Computed values

* CsClO3 (#160): hybrid DFT (HSE06) calculated energy band gap 6.98 eV
* Li3SeF (#221): hybrid DFT (HSE06) calculated energy band gap 5.01 eV
* ZnTi5N6 (#12): DFT (r2SCAN) volume per atom 9.5 Å^3/atom
* AsPO5 (#19): DFT (r2SCAN) E_form -1.74 eV atom⁻¹
* CuZnW2O8 (#2): r2SCAN+U E_form -1.91 eV atom⁻¹
* MgPt2Si2 (P21/m): DFT (r2SCAN) G-modulus 43 GPa, Young's modulus (Y) 113 GPa
* ZnSc2O4 spinel: DFT (r2SCAN) bulk modulus B0 165 GPa
* D03 Fe3Ga (Fm-3m), (100) surface: DFT-PBEsol γ_surf 2.59 J m-2
* KY(CO3)2 (#15): DFT (r2SCAN) calculated energy band gap 4.89 eV
* FePt2Be (#139), (001) surface plane: DFT (r2SCAN) work function Φ 3.71 eV
* α-cristobalite SiO2 (P41212): r2SCAN0 E_form -3.10 eV atom⁻¹; vs measured: formation enthalpy = -909.5 kJ/mol (α-cristobalite, 298 K)
* CdCr2Te4 (Fd-3m): DFT (r2SCAN) mass density 6.07 g/cm^3, formation energy ΔEcp relative to the most competing phases -2 meV per atom, atomization energy per atom 2.94 eV atom⁻¹
* LiAl(PO4)(OH) (P-1): the RPA on the volume (on r2SCAN's orbitals) V_RPA 8.95 Å^3/atom; vs measured: volume = 8.90 Å³/atom (diffraction)
* HfFeSb (Pnma): DFT (r2SCAN) E_form -0.30 eV atom⁻¹
* SrPd2Pb2 (P4/nmm): DFT (r2SCAN) mass density 9.44 g/cm^3, formation energy ΔEcp relative to the most competing phases 18 meV per atom, atomization energy per atom 3.67 eV atom⁻¹, Fermi-level density of states 0.51 per eV per atom
* Y4GaS2 (#63): DFT (r2SCAN) volume per atom 24.1 Å^3/atom
* CuNi9O10 (#2): r2SCAN+U E_form -1.17 eV atom⁻¹
* Ga2GeSe (#122), compare: mixture: RPBE V0 (RPBE) 25.81 Å^3/atom, RPBE formation energy -0.283 eV atom⁻¹
* RbLiHgS2 (#119): DFT (r2SCAN) mass density 4.85 g/cm^3, formation energy ΔEcp relative to the most competing phases 5 meV per atom, atomization energy per atom 2.76 eV atom⁻¹
* CrGeSbO6 (#102), (210) surface plane: r2SCAN+U (remark: may be polar) γ_surf 1.64 J m-2
* Rb2Ba2O3 (#166): AFQMC on cohesion (against r2SCAN) ΔE_coh (AFQMC − DFT) -0.06 eV atom⁻¹
* BaAu2Cd5 (#71), (103) surface plane: DFT (r2SCAN) γ_surf 0.55 J m-2
* Ta2MoTc (#225): DFT (r2SCAN) mass density 14.17 g/cm^3, formation energy ΔEcp relative to the most competing phases 7 meV per atom, atomization energy per atom 7.34 eV atom⁻¹, Fermi-level density of states 0.56 per eV per atom
* half-Heusler ZrPdPb: the RPA on a second structure type (on r2SCAN's orbitals) RPA relative energy of the ZrBeSi-type structure 111 meV per atom, absolute energy difference with respect to the ZrBeSi-type polymorph in the random-phase approximation 111 meV per atom